DFT results

formula & space group & system & method & remark & result & experiment \\
\hline
SrCaGaSi & Amm2 & - & r²SCAN+SOC & - & density of states within about 0.4 eV of the Fermi level 0.354 states/eV per atom & - \\
FePt2Ni2 & R3m & (11-20) surface, 9.3 Å film & DFT (r2SCAN) & - & surface energy 2.10 J/m² & - \\
triclinic intermetallic Ca$_{3}$Ag$_{3}$Ga & P-1 & Cd incorporated on the Ga sublattice (Cd$_\text{Ga}$), sublattice concentration 1/4 & DFT (PBEsol) & - & lattice constant a 4.361 Å; lattice constant b 5.942 Å; lattice constant c 14.42 Å; mean distance from the doped site to its 4 nearest neighbours 2.773 Å; change in volume per atom 1.058 % & - \\
hexagonal At2 Sn1 & P6$_{3}$mc & - & hybrid DFT (HSE06) & - & electron effective mass 0.20 electron masses & - \\
tetragonal Cs$_{2}$VF$_{4}$ (cesium vanadium fluoride) & I4/mmm & (001)-oriented surface, thickness t = 21.9 Å & DFT (r2SCAN) & not the ground state & largest spin moment on one atom 2.418 μB & - \\
tetragonal NiCuTe (nickel copper telluride) & P4/nmm & - & hybrid DFT (HSE06) & - & computed band gap 0.00 eV & - \\
trigonal RbTlZn$_{2}$Sb$_{2}$ (rubidium thallium zinc antimonide) & P-3m1 & neutral Zn vacancy defect (Vac$_\text{Zn}$), supercell of 24 atoms & DFT (PBEsol) & doubtful: the moment doesn't fit the electron count, so bands are partly filled on this k-mesh & net spin moment of the cell 1.164 μB; largest spin moment on one atom 0.101 μB & - \\
PdAu6Cu & P4/mmm & neutral Au vacancy (next to 8 Au and 4 Pd), 32-atom cell & DFT (PBEsol) & - & density of states within about 0.4 eV of the Fermi level 0.330 states/eV per atom & - \\
orthorhombic K$_{2}$LiInAs$_{2}$ (potassium lithium indium arsenide) & Cmce & (010)-oriented surface, thickness t = 7.8 Å & DFT (r2SCAN) & - & computed band gap 0.91 eV & - \\
BaCaMg & C2/m & Zn substituting for Mg, 1 in 12 & DFT (PBEsol) & doubtful: the average over energy may be far from the value at the Fermi level itself, and can even change the other way & density of states within about 0.4 eV of the Fermi level 1.226 states/eV per atom & - \\
HfPt4S2Se8 & Cm & - & rVV10 & - & density of states within about 0.4 eV of the Fermi level 0.211 states/eV per atom & - \\
V6Al2C & Immm & neutral Al vacancy, 36-atom cell & SG4 & - & density of states within about 0.4 eV of the Fermi level 0.823 states/eV per atom & - \\
hexagonal Gd$_{3}$CuSnS$_{7}$ (gadolinium copper tin sulfide) & P6$_{3}$ & - & hybrid DFT (HSE06) & - & computed widest gap near the Fermi level 2.770 eV; computed gap between filled and empty levels 2.770 eV; largest spin moment on one atom 6.868 μB & - \\
rhombohedral ScCuO$_{2}$(11-20) surface & - & thickness t = 8.0 Å & HISS & - & computed smallest direct gap 4.081 eV & bulk ScCuO2 (3-layer polytype, R-3m): optical gap = 3.88 eV (powder, UV-vis absorption spectra) \\
C54-titanium disilicide & - & Pb incorporated on the Ti sublattice (Pb$_\text{Ti}$), sublattice concentration 1/12 & AM05 & doubtful: it includes the strain energy of another functional's geometry & substitution energy 6.06 eV & - \\
monoclinic ordered Mg$_{0.25}$Hg$_{0.25}$Cd$_{0.5}$S & Cm & - & r²SCAN-L & - & computed band gap 1.04 eV & - \\
monoclinic tristrontium diarsenide (Sr$_{3}$As$_{2}$) & C2/m & Ge incorporated on the As sublattice (Ge$_\text{As}$), sublattice concentration 1/14 & DFT (r2SCAN) & - & lattice constant a 7.600 Å; lattice constant b 14.51 Å; lattice constant c 4.641 Å; mean distance from the doped site to its 6 nearest neighbours 3.195 Å; change in volume per atom 0.325 % & - \\
orthorhombic Br2 Cl2 Cs2 Pt1 & Pmm2 & neutral antisite Pt on the Br sublattice (Pt$_\text{Br}$), supercell of 28 atoms & r²SCAN+D3(BJ)-ATM & - & net spin moment of the cell 1 μB; largest spin moment on one atom 0.615 μB & - \\
Ir2O2F3 & C2/c & (001) surface, 10.8 Å film & DFT (r2SCAN) & - & surface energy 1.63 J/m² & - \\
TaSi7C8 & R3m & N substituting for C (site 7 of 8), 3.12% N & DFT (r2SCAN) & - & density of states within about 0.4 eV of the Fermi level 0.107 states/eV per atom & - \\
tetragonal intermetallic TiRhPdGa & I-4m2 & - & DFT (r2SCAN) & - & lattice constant a 3.984 Å; lattice constant c 7.245 Å & - \\
orthorhombic As2 B1 Ga1 & Fmm2 & neutral antisite Ga on the B sublattice (Ga$_\text{B}$) (site 1 of 2), 32-atom supercell, elemental reference states & DFT (r2SCAN) & - & formation energy -0.63 eV & - \\
cubic zinc dioxide (ZnO$_{2}$) & Pa-3 & (110)-oriented surface, thickness t = 5.2 Å & DFT (PBEsol) & - & ionization energy 5.20 eV & - \\
monoclinic intermetallic Y$_{2}$CoIr$_{2}$Rh & C2/m & - & hybrid DFT (HSE06) & - & density of states within about 0.4 eV of the Fermi level 0.598 states/eV per atom; shear modulus (Hill average) 69.61 GPa; Young's modulus (Hill average) 185.6 GPa; highest zone-centre vibration of the computed cell 242.4 cm⁻¹; Poisson's ratio (Hill average) 0.333; longitudinal speed of sound in a polycrystal 4.824 km/s & - \\
orthorhombic NbRuP (niobium ruthenium phosphide) & Pnma & - & r²SCAN+D3(BJ)-ATM & - & density of states within about 0.4 eV of the Fermi level 0.364 states/eV per atom & - \\
Cr4Ga & I4/m & V substituting for Cr, 12.5% V & DFT (r2SCAN) & doubtful: the average over energy may be far from the value at the Fermi level itself, and can even change the other way & density of states within about 0.4 eV of the Fermi level 0.684 states/eV per atom & - \\
monoclinic ordered CuIn$_{0.5}$Al$_{0.5}$O$_{2}$ & C2/m & neutral In vacancy defect (Vac$_\text{In}$), 32-atom supercell, elemental reference states & r²SCAN+rVV10 & doubtful: it includes the strain energy of another functional's geometry & formation energy 5.29 eV & - \\
orthorhombic intermetallic LaAuInGa$_{2}$ & Imm2 & - & DFT (PBEsol) & - & volume 21.6 Å³ per atom & - \\
monoclinic KV$_{5}$S$_{8}$ (potassium vanadium sulfide) & C2/m & neutral S vacancy defect (Va$_\text{S}$) (site 1 of 4), supercell of 28 atoms & DFT (r2SCAN) & - & net spin moment of the cell 22 μB; largest spin moment on one atom 2.271 μB & - \\
hexagonal C3 P1 Zr4 & P6$_{3}$/mmc & neutral interstitial H (H$_\text{i}$), 48-atom supercell, elemental reference states & DFT-LDA & doubtful: it includes the strain energy of another functional's geometry & formation energy 0.21 eV & - \\
Zr2NbPt9 & P4/mmm & neutral Nb-on-Pt antisite (site 2 of 4), 24-atom cell & hybrid DFT (HSE06) & - & density of states within about 0.4 eV of the Fermi level 0.375 states/eV per atom & - \\
orthorhombic intermetallic Mg$_{5}$Pt$_{6}$Al(001) surface & Immm & thickness t = 18.7 Å & OFR2 & - & density of states within about 0.2 eV of the Fermi level 0.332 states/eV per atom & - \\